First-principles data

HfS3Se3Zr2 in Cm, #8 | rev-vdW-DF2 | mean atomic volume: 23.8 A^3/atom
PtNi7Ge8 in Cm, Ag substituting for Ni (site 4 of 5), 1 in 14 | DFT-PBEsol | DOS within ~0.4 eV of EF: 0.335 states/eV per atom
GaGeNb4(101) surface in P4/mcc, #124, 8.0 Å film | r²SCAN+SOC | DOS within ~0.2 eV of EF: 0.774 states/eV per atom
Al2Ga3P4Sb(11-20) surface in R3m, #160, 3.9 Å film | DFT (LDA) | E_vac − E_CBM: 3.88 eV
Ag3AsS4 (silver thioarsenate) in I-42m, #121 | DFT (r2SCAN) | mean atomic volume: 22.7 A^3/atom; vs expt.: Ag3AsS4 (Pmn21): volume 22.33 Å³/atom (diffraction)
CuNi2Ti in Pmmn, #59 | optPBE-vdW | DOS within ~0.2 eV of EF: 0.546 states/eV per atom
Al4CaMg8 in C2/m, #12, neutral interstitial Ca (Ca_{i}), 26-atom cell | DFT-PBEsol | DOS within ~0.4 eV of EF: 0.442 states/eV per atom
pseudobrookite-type iron dititanate(001) surface, 5.0 Å film | DFT (r2SCAN) | magnetization M: 0.50 μB/atom
GeN2Sr in I-42d, #122 | DFT (r2SCAN) | hole conductivity effective mass (directional harmonic mean): 1.004 m_0
AlAs2In2N(100) surface in I-4m2, #119, 7.9 Å film | hybrid DFT (HSE06) | E_vac − E_CBM: 4.47 eV
Co2NiTa, (100) thin film, about 9 Å thick | DFT (r2SCAN) | magnetization M: 0.67 μB/atom
IrKLi6O6 in R-3m, #166 | DFT (r2SCAN) | DOS within ~0.4 eV of EF: 0.237 states/eV per atom | spin polarization ratio near the Fermi energy: -96.57 % | maximum site-projected spin moment: 1.030 μB
RhSb3Se6S2 in C2/m | rev-vdW-DF2 | mean atomic volume: 24.3 A^3/atom
SrI2 in Pbca, (010) surface, 7.6 Å film | hybrid DFT (HSE06) | average nearest-neighbor distance ⟨dNN⟩: 3.202 angstrom | z_max − z_min of the slab's atomic positions: 4.483 angstrom | minimum interatomic distance: 3.188 angstrom
BK2NaP2 in C2/m, #12 | AM05 | formation energy from the elements: -0.33 eV/atom
CsFrKNbO4 in I-4, #82 | DFT-PBEsol | formation energy from the elements: -2.18 eV/atom
Sc6Se8Y in I4/mmm, #139, substitutional S impurity at the Se site (S_{Se}) (6-fold site), 1 in 16 | r²SCAN+SOC | DOS within ~0.4 eV of EF: 0.433 states/eV per atom
Hf4InSn in P4/mcc, #124, substitutional Nb impurity at the Hf site (Nb_{Hf}), 1 in 16 | hybrid DFT (HSE06) | DOS within ~0.4 eV of EF: 0.453 states/eV per atom
HfMo4N8W3 in Pm, #6, substitutional C impurity at the N site (C_{N}) (site 5 of 8), 12.5% C | DFT (r2SCAN) | unit-cell parameter a: 5.061 angstrom | lattice constant b: 2.890 angstrom | c-axis lattice parameter: 11.36 angstrom | mean dopant–neighbour distance over the 6 closest atoms: 2.184 angstrom | ΔV/V (per-atom volumes): 0.855 %
Ge5Si3Sn4 in P3m1, #156, neutral Si-on-Sn antisite defect (Si_{Sn}) (site 4 of 4), 36-atom cell | DFT (r2SCAN) | average outward movement of the atoms coordinating the defect site: -0.180 angstrom | largest host-atom relaxation distance: 0.181 angstrom
BaScTe3 in C2/m, #12 | PET-OMAD-S+D3(BJ) (machine-learned potential) | mean atomic volume: 33.4 A^3/atom
stannite Cu2GeHgTe4 in I-42m, #121, substitutional Tl impurity at the Hg site (Tl_{Hg}), 1 in 4 | PET-OMat-S+D3(BJ) (machine-learned potential) | substitutional energy: 0.32 eV
BiCu in Pmma, #51, 2D sheet, 2 layers | r²SCAN+D3(BJ) | average nearest-neighbor distance ⟨dNN⟩: 2.636 angstrom | distance between the outermost atomic planes: 12.95 angstrom | average interlayer spacing: 7.986 angstrom
Al4AsIn2Sb5 in P1, #1, neutral Al vacancy (V_{Al}) (site 4 of 4), 24-atom cell, from the pure elements | DFT (r2SCAN) (remark: doubtful) | defect formation enthalpy ΔHf: 2.64 eV